Calculated properties

r2SCAN meta-GGA gives Li4YbZn (space group P-6m2) a ΔHf of -0.04 eV per atom.
r2SCAN meta-GGA predicts that quartz-type germania has a volume of 13.6 Å³ per atom. When GeO2 (P3121) is measured, the volume is 13.54 Å³/atom (298 K, diffraction).
r2SCAN meta-GGA predicts that ZrTi3N4 (space group Cmmm) has a modulus of rigidity of 183 GPa and a Young's modulus (Y) of 451 GPa.
HSE06 hybrid DFT predicts that Te7O6F30 (space group P-1) has a computed minimum direct energy gap of 4.78 eV.
r2SCAN meta-GGA gives the Ba2CaB2N4(10-14) surface (space group R-3m) (remark: may be polar) a surface energy γ of 0.95 J m-2.
r2SCAN+rVV10 gives K2Co3Ga13 (space group Pmma) a calculated density of 5.99 g/cm3, a ΔE vs. competing phases of 44 meV per atom, a cohesive energy Ec of 3.30 eV per atom and a DOS at EF of 0.31 per eV per atom.
r2SCAN meta-GGA gives the (001) surface of MoZn4In7Sn4Sb15Br (space group P1) a surface energy γ of 0.50 J m-2.
r2SCAN meta-GGA gives Hf2Ta2GaC3 (space group R-3m) a modulus of rigidity of 125 GPa and a Young's modulus (Y) of 313 GPa.
HSE06 hybrid DFT predicts that Ba2Sr2SiTe2 (space group I212121) has a computed band gap of 1.12 eV.
r2SCAN, against HSE06's band edges predicts that a missing oxygen atom in LAO (space group Imma) has an O vacancy donor level below the CBM of 1.20 eV and a depth of the deepest CTL from the closest band edge of 1.63 eV.
r2SCAN meta-GGA gives the KWO3(10-10) surface (space group P63/mmc) a work function φ of 2.72 eV.
r2SCAN+rVV10 predicts that CuCd2GaTe4 (space group I-42m) has a volume of 30.6 Å³ per atom.
r2SCAN+rVV10 gives Nb2KrF12 (space group P-1) a magnetic moment of 0.00 μB/atom.
r2SCAN+rVV10, against HSE06's band edges gives Si on P's site in GeP2N4 (space group Pna21) a dopant acceptor ionization energy EA − EV of 0.67 eV and a depth of the deepest CTL from the closest band edge of 0.67 eV.
r2SCAN+rVV10 predicts that AgCdBeAlS4 (space group I-4) has a ΔHf of -0.94 eV per atom.
r2SCAN+D4 predicts that hafnium ditelluride (space group P-3c1) has a calculated density of 7.20 g/cm3, a ΔE vs. competing phases of 17 meV per atom and a DOS at EF of 0.08 per eV per atom.